Calculated properties

crystal & space group & system & functional & calculated Eg [eV] & measured \\
\hline
Cs2Sn2Cl3Br3 & P4mm & -0.8% biaxial strain in the (110) plane & HSE06@PBE & 0.9 & unstrained CsSnCl1.5Br1.5 (alloy, Pm-3m): band gap 2.26 eV (diffuse reflectance) \\
rhombohedral SiGe & No. 166 & (0001)-plane biaxial strain: -1% & HSE06 & 0.9 & Si0.5Ge0.5 (alloy, amorphous): optical gap 1.43 eV (film, hydrogenated a-Si,Ge:H, about 50 at.% Ge, magnetron sputtered, Tauc plot) \\